{"compound": "In3GaPSb3", "space_group": "R3m, rhombohedral", "system": "(11-20) facet, 6.6 Å slab", "method": "PBEsol", "E_vac − E_VBM [eV]": 4.75}
{"compound": "Cs2TiBr5I", "space_group": "I4mm, tetragonal", "system": "(100) facet, 15.3 Å slab", "method": "LDA", "E_vac − E_VBM [eV]": 6.27}
{"compound": "Bi2O3 (bismuth oxide)", "space_group": "Pbcn, orthorhombic", "system": "(010) facet, 5.2 Å slab", "method": "PBEsol", "E_vac − E_VBM [eV]": 5.05}
{"compound": "In8Te2Se3S3", "space_group": "Cm, monoclinic", "system": "2D sheet, 2 monolayers", "method": "HSE06+D3(BJ)", "remark": "doubtful", "E_vac − E_VBM [eV]": 5.77}
{"compound": "HfSnSe2Te2", "space_group": "C2/m, monoclinic", "system": "(010) facet, 7.7 Å slab", "method": "r2SCAN", "E_vac − E_VBM [eV]": 5.38}
{"compound": "Rb2KCoH6", "space_group": "Fm-3m, cubic", "system": "(110) facet, 8.8 Å slab", "method": "HSE06", "E_vac − E_VBM [eV]": 4.50}
{"compound": "LaOBr (lanthanum oxybromide)", "system": "(101)-oriented slab, thickness ≈ 14 Å, Y substituted for the outermost La", "method": "PBEsol", "E_vac − E_VBM [eV]": 4.88}
{"compound": "GeSi5", "space_group": "P2/c", "system": "(001) surface, 12.3 Å film, hydrogen-capped", "method": "r2SCAN", "remark": "doubtful: the cells may differ in a second way, such as a distortion that only some of them made, so their differences needn't come from the stated change", "E_vac − E_VBM [eV]": 5.14}
{"compound": "alpha-TiCl3", "space_group": "R-3", "system": "sheet, 2 layers", "method": "r²SCAN+rVV10", "E_vac − E_VBM [eV]": 5.58}
{"compound": "SnPtO4", "system": "2D sheet", "method": "r²SCAN+D3(BJ)-ATM", "E_vac − E_VBM [eV]": 7.69}
{"compound": "K2HOBr", "space_group": "P21/m", "system": "(100) surface, 19.0 Å film", "method": "r2SCAN", "E_vac − E_VBM [eV]": 4.68}
{"compound": "Ga2Al3As3Sb2", "space_group": "Imm2, orthorhombic", "system": "(100) facet, 8.3 Å slab", "method": "optB86b-vdW", "E_vac − E_VBM [eV]": 4.91}
{"compound": "HfTiV2O8", "space_group": "Cmmm", "system": "(100) surface, 9.7 Å film", "method": "HSE06", "E_vac − E_VBM [eV]": 7.65}
{"compound": "HgZn2S3", "system": "(11-20)-oriented slab, thickness ≈ 8 Å, indices referred to the ordered cell, Te substituted for the outermost S", "method": "PBEsol+D3(BJ)", "E_vac − E_VBM [eV]": 5.56}
{"compound": "GaAl4N5", "space_group": "I-4", "system": "(100) surface, 3.5 Å film", "method": "PBEsol+D3(BJ)", "E_vac − E_VBM [eV]": 5.54}
{"compound": "Rb2SrSn2Se4", "space_group": "C2/m, monoclinic", "system": "(100) facet, 7.9 Å slab", "method": "r2SCAN", "E_vac − E_VBM [eV]": 4.83}
{"compound": "OsTlO3", "space_group": "R-3", "system": "(11-20) surface, 5.4 Å film", "method": "HISS", "E_vac − E_VBM [eV]": 4.09}
{"compound": "TlHgCl3", "space_group": "Pnma", "system": "(100) surface, 9.1 Å film", "method": "PBEsol", "E_vac − E_VBM [eV]": 6.71}
{"compound": "Sr5N2S2", "space_group": "C2/m, monoclinic", "system": "(110) facet, 13.4 Å slab", "method": "r2SCAN", "E_vac − E_VBM [eV]": 3.15}
{"compound": "ordered PbS0.8Se0.2", "space_group": "I4/m, tetragonal", "system": "(100) facet, 9.4 Å slab", "method": "r2SCAN", "E_vac − E_VBM [eV]": 4.71}
{"compound": "PdNiTe", "space_group": "Pnma, orthorhombic", "system": "(010) facet, 3.7 Å slab", "method": "LDA", "E_vac − E_VBM [eV]": 4.61}
{"compound": "ordered Tl2S0.5Se0.5", "space_group": "C2/m, monoclinic", "system": "(010) facet, 6.5 Å slab", "method": "r2SCAN", "E_vac − E_VBM [eV]": 4.24}
{"compound": "perovskite calcium stannate", "system": "(100) facet, 5.7 Å slab", "method": "r2SCAN", "E_vac − E_VBM [eV]": 5.89, "observed": "CaSnO3 (Pnma): ionisation energy 8.207 eV (film, 17 nm, in situ UPS)"}
{"compound": "La2YIn3Te6", "space_group": "C2/m, monoclinic", "system": "(010) facet, 6.7 Å slab", "method": "BEEF-vdW", "E_vac − E_VBM [eV]": 3.91}
{"compound": "ScNbO4", "space_group": "C2/c", "system": "(010) surface, 5.2 Å film", "method": "HISS", "remark": "doubtful: the cells may differ in a second way, such as a distortion that only some of them made, so their differences needn't come from the stated change", "E_vac − E_VBM [eV]": 8.18}
{"compound": "BiGaSe3", "space_group": "P21/m", "system": "(010) surface, 3.9 Å film", "method": "PBEsol", "E_vac − E_VBM [eV]": 5.85}
{"compound": "K2SrZn2S4", "space_group": "C2/m, monoclinic", "system": "(010) facet, 8.0 Å slab", "method": "PBEsol+D3(BJ)", "E_vac − E_VBM [eV]": 3.95}
{"compound": "CaLaCuTe3", "space_group": "P21/m, monoclinic", "system": "(001) facet, 9.6 Å slab", "method": "r2SCAN", "E_vac − E_VBM [eV]": 4.66}
{"compound": "Ca2LaBiO6", "space_group": "R-3, rhombohedral", "system": "(11-20) facet, 9.0 Å slab", "method": "SOGGA", "E_vac − E_VBM [eV]": 5.47}
{"compound": "CaAgSb", "space_group": "Pnma, orthorhombic", "system": "(010) facet, 4.6 Å slab", "method": "HSE06", "E_vac − E_VBM [eV]": 4.13}
{"compound": "Ga4N2PAs", "space_group": "Cm, monoclinic", "system": "(010) facet, 8.8 Å slab", "method": "r2SCAN", "E_vac − E_VBM [eV]": 5.05}
{"compound": "RbSnCl2I", "space_group": "P21/m, monoclinic", "system": "(001) facet, 8.2 Å slab", "method": "HSE06", "E_vac − E_VBM [eV]": 5.68}